DFT results

Within DFT (PBEsol), scandium monotelluride (P6_3/mmc) (+1% [0001] uniaxial strain) (remark: doubtful: the average over energy may be far from the value at the Fermi level itself, and can even change the other way) is found to have a mean density of states in a window of roughly ±0.2 eV centred on E_F of 0.574 states/eV per atom.
Within PW91+SOC, a two-dimensional structure of MoReS4 (isotropic in-plane strain of +0.8%) is found to have a mean density of states in a window of roughly ±0.2 eV centred on E_F of 0.580 states/eV per atom.
Within DFT-LDA, CuGaSeTe (I2_12_12_1) is found to have a lattice constant a of 5.716 Å, a lattice parameter b of 5.727 Å, a lattice parameter c of 11.39 Å, a density of 6.055 g/cm^3, a mean nearest-neighbour distance of 2.424 Å and a minimum first-shell coordination distance d_min of Se of 2.373 Å.
Within DFT (PBE), MnFe2Pd3 (P4/mmm) is found to have a mean density of states in a window of roughly ±0.2 eV centred on E_F of 0.727 states/eV per atom, a spin polarization around the Fermi energy of -59.76 % and a maximum local spin moment of 3.772 Bohr magnetons.
Rb3Fe4Ge16 (I4/mmm) was studied in DFT (PBE), where its maximum local spin moment equals 0.920 Bohr magnetons.
A sheet of ZnSc2S4 was studied in MS2 (remark: doubtful), where its mean density of states in a window of roughly ±0.2 eV centred on E_F equals 0.251 states/eV per atom.
rutile-type palladium(II) fluoride was studied in DFT (PBEsol), where its volume per atom equals 13.4 Å³ per atom. Experiment gives PdF2 (P42/mnm) a volume of 13.64 Å³/atom (diffraction).
GaAlO3 (Cm) (-0.8% biaxial strain in the (100) plane) was studied in DFT (PBEsol), where its electron effective mass equals 0.32 m_0.
Within DFT (PBEsol), zinc metavanadate (C2) is found to have a volume per atom of 13.1 Å³ per atom. When ZnV2O6 (C2) is measured, the volume is 11.07 Å³/atom (diffraction).
SnS2 (I-42d) was studied in DFT (PBEsol), where its calculated VBM–CBM gap equals 1.76 eV. Measurements on SnS2 (P-3m1) find a band gap of 2.28 eV (single crystal, 300 K, indirect, XPS and IPES).
Within r2SCAN+rVV10, Zn3SeTe2 (P3m1) (remark: doubtful: it includes the strain energy of another functional's geometry) is found to have a formation energy of -0.60 eV per atom.
ordered Ge0.5Si0.5O2 (Cmmm) ((001) in-plane biaxial strain of +2.4%, no out-of-plane cell relaxation) was studied in HSE06@PBE, where its calculated direct band gap equals 4.487 eV.